Computed values

TaNbAs2 (Pc); PBEsol; volume: 17.1 Å³/atom
Cd₂Sn₂TeSSe₂ (Cm); rev-vdW-DF2; density: 5.984 g/cm³; mean distance to the nearest neighbour: 2.776 Å; lattice constant a: 14.92 Å; lattice constant b: 4.089 Å; lattice constant c: 8.204 Å; β of the conventional cell: 120.1 °
trigonal Ta<sub>2</sub>SiSeTe (P3m1, #156), +2% axial strain along [1-100] at fixed cross-section; rev-vdW-DF2; theoretical band gap: 0.00 eV
LuY2Fe9 (R-3m); SOGGA; magnetic moment: 1.22 μB/atom
α-PbO2-type SnO<sub>2</sub> (Pbcn, #60); SCAN; electron effective mass: 0.20 m_e [expt.: SnO2 (P42/mnm): electron mass = 0.3 m_e (density-of-states)]
L10 FeNi (P4/mmm); EAM (force field); volume: 11.3 Å³/atom [expt.: volume = 11.49 Å³/atom (diffraction)]
orthorhombic LaScNb<sub>2</sub>Si<sub>2</sub> (lanthanum scandium niobium silicide) (Ima2, #46); PBEsol (remark: doubtful: it relaxed to a cell whose proportions differ from the given one's by over 8%); density of states within about 0.4 eV of the Fermi level: 0.742 states/eV per atom
GdAgOS (P4/nmm); r2SCAN; bulk modulus: 87 GPa